We ran MACE-MPA-0+D3(BJ) (machine-learned potential) on the Vac_K (q = 0) defect in tetragonal K2MgSnTe4 (I-42m) (32-atom cell, from the pure elements) and found that its energy of formation is 2.63 eV.
When the Ge_Se defect (site 2 of 3) in monoclinic zirconium triselenide (ZrSe3) (P21/m) (1 in 24) is calculated with rVV10, the substitutional energy is 0.74 eV.
We ran r²SCAN+SOC on the Na_Cr defect (12-fold site) in A15 chromium (1 in 32) and found that its mean density of states in a window of roughly ±0.4 eV centred on E_F is 0.831 states/eV per atom.
When the Cd_Pd defect (site 2 of 2) in orthorhombic NaPd3Ge2 (Imma) (1 in 18) is calculated with DFT-HSE06, the mean density of states in a window of roughly ±0.4 eV centred on E_F is 0.190 states/eV per atom.
We ran PET-OMat-S (machine-learned potential) on the Te_Sb defect (site 2 of 4) in monoclinic ordered InP0.125As0.375Sb0.5 (Cm) (1 in 12) and found that its substitutional energy is -0.42 eV.
When Pb substituting for Sn in rock-salt SnSe (Fm-3m) (1 in 16) is calculated with DFT-HSE06, the calculated HOMO-LUMO gap is 0.000 eV.
When the (110) surface of ScInMnSe3 (Cmcm) (7.4 Å film) is calculated with DFT-r2SCAN (remark: not the ground state), the maximum local spin moment is 4.237 μB.
We ran DFT-PBEsol on the (001) face of tetragonal FeAlGe (P4/nmm) (5.5 Å film) and found that its γ_surf is 1.52 J/m².
When a neutral C interstitial in V3Pd2 (I4/mmm) (25-atom cell) is calculated with DFT-r2SCAN, the maximum displacement of a host atom from its unrelaxed position is 0.413 Å.
When orthorhombic Ag3Au3Cu (Imm2) is calculated with DFT-PBEsol, the mean density of states in a window of roughly ±0.4 eV centred on E_F is 0.269 states/eV per atom, the G_VRH is 31.79 GPa, the Young's modulus E in the Hill approximation is 89.00 GPa, the highest zone-center phonon frequency of the computed cell is 173.3 cm^-1, the ν_VRH is 0.400 and the longitudinal wave velocity of the polycrystalline aggregate is 3.635 km s⁻¹.
When a (10-10) film of SnAs (about 10 Å thick, with Au for the outermost As) is calculated with DFT (LDA) (remark: doubtful), the mean density of states in a window of roughly ±0.2 eV centred on E_F is 0.285 states/eV per atom.
When Pt2TiPdSiGe (P4mm) is calculated with MVS, the mean density of states in a window of roughly ±0.4 eV centred on E_F is 0.621 states/eV per atom.
When the (11-20) face of rhombohedral Co6Pd (R-3m) (3.8 Å film) is calculated with DFT-r2SCAN, the γ_surf is 2.32 J/m².
We ran DFT-r2SCAN on Ti substituting for As in Ag3AsO4 (P-43n) (1 in 4) and found that its cell parameter a is 6.117 Å, its doped-site bond distance d_avg, averaged over the 4 nearest neighbours is 1.833 Å and its lattice volume change on a per-atom basis is -1.096 %.
We ran SevenNet-l3i5 (machine-learned potential) on Zr2Ni4AlSb (C2/m) and found that its V/N is 15.5 Å³ per atom.
We ran HSE12s on the (100) face of monoclinic SbTeSe (C2/m) (12.5 Å film) and found that its electron work function is 5.71 eV.
We ran MACE-MPA-0+D3(BJ) (machine-learned potential) on Mg2Cd2Te3S (Cm) and found that its K_0 is 43 GPa.
We ran DFT-r2SCAN on the (110) face of monoclinic SnSeTe (C2/m) (15.1 Å film) and found that its electron work function is 4.79 eV.
We ran HSE12s on rhombohedral Hf2ZrN2 (R3m) and found that its mean density of states in a window of roughly ±0.2 eV centred on E_F is 0.453 states/eV per atom.
When the (11-20) face of rhombohedral BeHgS2 (R3m) (7.5 Å film) is calculated with r²SCAN+D4, the calculated min. direct gap is 1.971 eV.
When hexagonal CoMg8 (P-62m) is calculated with PET-OMat-S (machine-learned potential), the single-crystal elastic constant C44 is 20.63 GPa, the highest zone-center phonon frequency of the computed cell is 255.8 cm^-1, the ν_VRH is 0.275, the longitudinal wave velocity of the polycrystalline aggregate is 5.268 km s⁻¹, the transverse acoustic velocity v_T in polycrystalline form is 2.935 km s⁻¹ and the Debye temperature from elastic constants is 353.4 K.
We ran GAM on the (001) face of monoclinic NbV6Mo2 (C2/m) (8.7 Å film) (remark: doubtful: it includes the strain energy of another functional's geometry) and found that its γ_surf is 3.44 J/m².
We ran DFT-HSE06 on monoclinic pentavanadium octasulfide (V5S8) (C2/m) and found that its mean density of states in a window of roughly ±0.4 eV centred on E_F is 0.127 states/eV per atom, its spin polarisation of the electronic states near the Fermi level is -5.57 % and its maximum local spin moment is 1.798 μB. In the lab, V5S8 (C2/m) shows an ordered moment of 1.5 μB (for V, neutron diffraction).
We ran DFT-PBEsol on the Ir_i (q = 0) defect in tetragonal Y2IrRh3Ge4 (P-4m2) (30-atom cell, from the pure elements) and found that its energy of formation is 2.34 eV.